In experiments on unstrained LuN (rock-salt, Fm-3m), the band gap is 1.55 eV. We ran WC on NaCl-type lutetium nitride (+1.6% (001) biaxial strain, out-of-plane dimension fixed) and found that its computed band gap Eg is 0.00 eV.
Measurements on unstrained CuGaO2 (delafossite) find an optical gap of 3.6 eV (direct absorption edge). We ran HSE06+D3(BJ) on 2H-copper gallium oxide (+1.6% (0001) biaxial strain, out-of-plane dimension fixed) and found that its computed band gap Eg is 2.07 eV.
When Pb2O3 (Cmcm) is calculated with GGA-PBEsol, the computed band gap Eg is 0.92 eV.
We ran r²SCAN on Y2CdS4 thiospinel (under biaxial strain of -3% in the (001) plane) and found that its computed band gap Eg is 1.51 eV.
When Li2PbWO6 (P4/m, no. 83) is calculated with WC, the computed band gap Eg is 0.20 eV.
In the lab, unstrained NaNO2 (Imm2) shows an optical gap of 3.22 eV (77 K, optical absorption onset). When ferroelectric sodium nitrite (uniaxial strain ε = +0.8% along [010]) is calculated with HSE06@PBE, the computed band gap Eg is 4.43 eV.
When SrEuTi2O6 (Fm-3m) (at 12 GPa) is calculated with WC, the computed band gap Eg is 0.00 eV.
We ran HSE06@PBE on Cd3ZnSe4 (P21) (+0.5% uniaxial strain along [001]) and found that its computed band gap Eg is 1.55 eV.
When SrPb2Si2 (P-3m1, no. 164) is calculated with rev-vdW-DF2, the computed band gap Eg is 0.00 eV.
Experiment gives unstrained InAs (zinc blende, F-43m) a band gap of 0.36 eV. We ran PBE0 on zinc-blende InAs (F-43m) (+4.5% shear strain between [001] and [110]) (remark: doubtful: the step to a band edge, which was taken from another method's bands, may not hold here) and found that its computed band gap Eg is 0.59 eV.
We ran r²SCAN on Fe2BSb (P2_1, no. 4) (under biaxial strain of +1.5% in the (001) plane) and found that its computed band gap Eg is 0.00 eV.
We ran HSE on an ultrathin sheet of platinum ditelluride (PtTe2) and found that its computed band gap Eg is 1.16 eV.
We ran r²SCAN on an ultrathin sheet of KBiCl4 and found that its computed band gap Eg is 3.08 eV.
When SnGe2SiO8 (Immm) is calculated with GGA-PBEsol, the computed band gap Eg is 1.93 eV.
We ran PBE0 on rubidium hexafluoronickelate(IV) (Rb2NiF6) (Fm-3m, no. 225) and found that its computed band gap Eg is 5.19 eV.
Measurements on Ge2SSe (alloy, Pnma) at ambient pressure find a band gap of 1.38 eV (polarised absorption and photoreflectance). When Ge2SSe (R-3m) (at 0.5 GPa) is calculated with HSE06@PBE (remark: doubtful: the step to a band edge, which was taken from another method's bands, may not hold here), the computed band gap Eg is 0.00 eV.
Measurements on MoSe1.5Te0.5 (alloy, P63/mmc) find an optical gap of 1.42 eV (1 layer, photoluminescence peak). When ordered MoSe1.5Te0.5 (P3m1, no. 156) (under biaxial strain of -2.4% in the (0001) plane) is calculated with HSE06@PBE, the computed band gap Eg is 1.08 eV.
We ran GW (G₀W₀@PBEsol) on ordered Zr0.25Ti0.75O2 (P-4m2, no. 115) and found that its computed band gap Eg is 3.69 eV.
Experiment gives HfTiO4 (orthorhombic, Pbcn) an optical gap of 3.42 eV (film, annealed, indirect allowed transition, XPS Hf:Ti 0.38:0.62, optical absorption). We ran LDA on HfTiO4 (P21/m) and found that its computed band gap Eg is 3.51 eV.
When AlSiGeTaO8 (I-4m2, no. 119) (+1% (001) biaxial strain, out-of-plane dimension fixed) is calculated with GLLB-SC, the computed band gap Eg is 6.33 eV.
We ran HSE on SnSi2Ge3 (Imm2, no. 44) and found that its computed band gap Eg is 0.88 eV.
We ran rev-vdW-DF2 on ScNbSe2Te2 (P-6m2, no. 187) (lattice fixed to that of YNbSe2Te2) and found that its computed band gap Eg is 0.00 eV.
We ran mBJ on GeSiN2O (P2_1, no. 4) (under biaxial strain of +0.75% in the (100) plane) and found that its computed band gap Eg is 5.16 eV.
In the lab, TiO2 (I41/amd) shows a band gap of 3.2 eV (anatase). We ran GW (G₀W₀@PBEsol) on anatase (titanium dioxide) and found that its computed band gap Eg is 3.68 eV.
When Ta3Ru2 (P4/mmm, no. 123) (under 3 GPa) is calculated with rSCAN, the computed band gap Eg is 0.00 eV.
We ran HSE06@PBE on an ultrathin sheet of GeSb2S4 and found that its computed band gap Eg is 0.51 eV.
We ran GGA-PBEsol on β-Fe2PO5 (I41/amd) (+1% uniaxial strain along [110], other dimensions held) and found that its computed band gap Eg is 0.00 eV.
When Co3Fe (Pm-3m) (on the lattice of Pt3Fe) is calculated with GGA-PBEsol, the computed band gap Eg is 0.00 eV.
We ran HSE on SiSSe (P3m1, no. 156) (lattice fixed to that of GeSSe) and found that its computed band gap Eg is 1.41 eV.
When CoPb2TeO6 (Fm-3m) is calculated with r²SCAN (remark: not the ground state), the computed band gap Eg is 0.00 eV.
We ran HSE06@PBE on Sr2GaTaN4 (P4mm, no. 99) and found that its computed band gap Eg is 2.11 eV.
We ran GGA-PBEsol on ordered Ta0.5Nb1.5CN (Pmm2, no. 25) (-2.25% (100) biaxial strain, out-of-plane dimension fixed) and found that its computed band gap Eg is 0.00 eV.